At the hybrid DFT (HSE06) level, orthorhombic ordered Na2AuP0.5Sb0.5 in Amm2 shows a theoretical bandgap energy of 0.75 eV.

As measured, CdZn3Se4 (alloy, F-43m) has a band gap of 2.46 eV (film, 15 K, photoluminescence). At the DSH level, CdZn3Se4 in Pm (on the lattice of MgZn3Se4) shows a theoretical bandgap energy of 2.69 eV.

According to vdW-DF3-opt1, Hf2PbAs3 in P-4m2 has a theoretical bandgap energy of 0.00 eV.

At the DFT (r2SCAN) level, trigonal cesium lithium tin fluoride CsLiSnF6 in P312 (same cell size and shape as CsLiTiF6) shows a theoretical bandgap energy of 6.51 eV.